Simulation summary

Y$_6$ScInN$_8$ in C2/m, No. 12
functional: PET-OMat-S (machine-learned potential)
volume: 14 Å³/atom

NiAl in P-3m1
functional: r2SCAN+rVV10
density of states within about 0.2 eV of the Fermi level: 0.667 states/eV per atom
mean Fermi velocity: 3.908 10⁵ m/s

Hf$_2$Zr$_3$O$_{10}$ in I4/mmm, No. 139
functional: GGA-PBEsol
formation energy: -3.6 eV/atom

BaY$_2$Zr in P$\bar{6}$m2, No. 187, [1$\bar{1}$00] axis strained uniaxially by +1%
functional: GGA-PBE
remark: doubtful
mean Fermi velocity: 2.382 10⁵ m/s

TaWSe$_2$Te$_2$ in P3m1, No. 156, +1.5% biaxial strain parallel to (0001)
functional: GGA-PBEsol
remark: doubtful
density of states within about 0.4 eV of the Fermi level: 0.438 states/eV per atom

CsAuCuCl$_3$ in Ama2, No. 40, [100] axis strained uniaxially by +1.6%
functional: HSE06+D3(BJ)-ATM
calculated band gap: 2.4 eV

Ti$_2$Si$_3$C$_5$ in P3m1, No. 156, external pressure of 4 GPa
functional: r²SCAN
volume: 11 Å³/atom

rutile (TiO$_2$), -0.5% biaxial strain parallel to (001)
functional: r²SCAN
volume: 10 Å³/atom
observed: unstrained TiO2 (P42/mnm): volume = 10.39 Å³/atom (300 K, diffraction)

B3 ZnO
functional: RPBE
volume: 13 Å³/atom
observed: ZnO (P63mc): volume = 11.80 Å³/atom (diffraction)

Ca$_4$PdO$_6$ in R$\bar{3}$c, No. 167, -1.2% biaxial strain parallel to (0001)
functional: r²SCAN
strain normal to the (0001) plane: 0.737 %

B1 MgSe
functional: HSE06
calculated smallest direct gap: 3.393 eV
observed: MgSe (zinc blende, F-43m): band gap = 4.05 eV (300 K)

PbCdS$_2$ in R$\bar{3}$m, No. 166, lattice fixed to that of PbCdSe$_2$
functional: GGA-PBEsol
hole mass (harmonic mean over directions): 0.560 m_e

In$_2$CTe in R3m, No. 160, +2% biaxial strain parallel to (0001)
functional: GGA-PBEsol
density of states within about 0.2 eV of the Fermi level: 0.017 states/eV per atom
energy relative to the unstrained cell: 7.661 meV/atom
mean in-plane stress, positive in tension: 2.478 GPa

D8m W$_5$Si$_3$, [001] axis strained by +2%, remaining dimensions unchanged
functional: LDA
density of states within about 0.4 eV of the Fermi level: 0.570 states/eV per atom
energy relative to the unstrained cell: 7.790 meV/atom
uniaxial stress, positive in tension: 8.067 GPa

In$_6$AlGaS$_8$ in Amm2, No. 38
functional: r²SCAN
calculated smallest direct gap: 1.124 eV

2H-SnS$_2$
functional: LDA
calculated smallest direct gap: 1.457 eV
observed: smallest direct gap = 2.88 eV (optical measurement)

orthorhombic GeS in Pnma, +2% uniaxial strain along [001], other dimensions held
functional: rev-vdW-DF2
remark: doubtful
hole mass (harmonic mean over directions): 0.490 m_e
observed: unstrained GeS (orthorhombic layered, Pnma): hole mass = 2.44 m_e (along c, 77 K, ARPES)

Sn$_3$Se$_5$S, atomically thin sheet, in-plane ε$_{xx}$ = ε$_{yy}$ = +1%
functional: GGA-PBE
remark: doubtful
ionization energy: 6.3 eV

LaB$_6$ in Pm$\bar{3}$m, No. 221, -2% biaxial strain parallel to (111)
functional: PET-MAD-S 1.6 (machine-learned potential)
volume: 10 Å³/atom
observed: unstrained LaB6 (Pm-3m): volume = 10.26 Å³/atom (diffraction)

Bi$_2$O$_2$Se in I4/mmm, No. 139, [001] axis strained uniaxially by +1.5%
functional: PBE+D3(BJ)
energy relative to the unstrained cell: 1.391 meV/atom
uniaxial stress, positive in tension: 1.575 GPa

MnFeNi$_2$ in I$\bar{4}$m2, No. 119, [100] axis strained uniaxially by -0.75%
functional: PET-OMat-S (machine-learned potential)
remark: not the ground state
energy relative to the unstrained cell: 0.280 meV/atom
uniaxial stress, positive in tension: -1.049 GPa

L12 TaIr$_3$
functional: GGA-PBE
elastic constant C44: 254.2 GPa
Poisson's ratio (Hill average): 0.233
longitudinal speed of sound in a polycrystal: 5.392 km/s
transverse speed of sound in a polycrystal: 3.180 km/s
elastic Debye temperature: 424.5 K

BaSnGe$_3$O$_9$ in P$\bar{6}$c2, No. 188, external pressure of 4 GPa
functional: HSE06@PBE
calculated band gap: 5.0 eV

SnSiGe$_2$ in P3m1, No. 156, biaxially strained by +2% in the (0001) plane, cell otherwise fixed
functional: GGA-PBE
density of states within about 0.2 eV of the Fermi level: 0.076 states/eV per atom
energy relative to the unstrained cell: 8.450 meV/atom
mean in-plane stress, positive in tension: 2.617 GPa

Li4NaF5 in I4/mmm, +2.25% shear strain between [001] and [100]
functional: vdW-DF-cx
remark: doubtful
hole mass (harmonic mean over directions): 2.381 m_e

ZrTaCSi in R3m, No. 160, external pressure of 3 GPa
functional: GGA-PBEsol
volume: 15 Å³/atom

Fe$_3$Co$_4$Pt in Cmmm, No. 65, [001] axis strained uniaxially by -1.2%
functional: GGA-PBEsol
density of states within about 0.2 eV of the Fermi level: 0.653 states/eV per atom
spin polarisation near the Fermi level: -42.23 %
largest spin moment on one atom: 2.735 μB
energy relative to the unstrained cell: 0.701 meV/atom
uniaxial stress, positive in tension: -1.172 GPa

NbCr$_3$C$_4$ in Pmmm, No. 47
functional: GGA-PBE
density: 6.547 g/cm³
mean distance to the nearest neighbour: 2.075 Å
lattice constant a: 3.002 Å
lattice constant b: 4.238 Å
lattice constant c: 5.919 Å
mean distance from the Nb site to its 6 nearest neighbours: 2.159 Å

LaLu3S4 in Pm-3m
functional: GGA-PBE
volume: 21 Å³/atom

moissanite-6H (SiC), initially P63mc, polymorph 2
functional: GGA-PBE
remark: doubtful: it includes the strain energy of another functional's geometry
energy relative to the P3m1 structure: -550.8 meV/atom

CoNiGeSi in Pmn21, -0.75% uniaxial strain along [100]
functional: GGA-PBE
lattice constant a: 3.228 Å
lattice constant b: 5.336 Å
lattice constant c: 5.890 Å
density: 7.147 g/cm³
mean distance to the nearest neighbour: 2.308 Å
shortest distance from Si to its first shell of neighbours: 2.261 Å

Pb2RuSnO6 in P4/mmm, at 15 GPa
functional: GGA-PBE
volume: 12 Å³/atom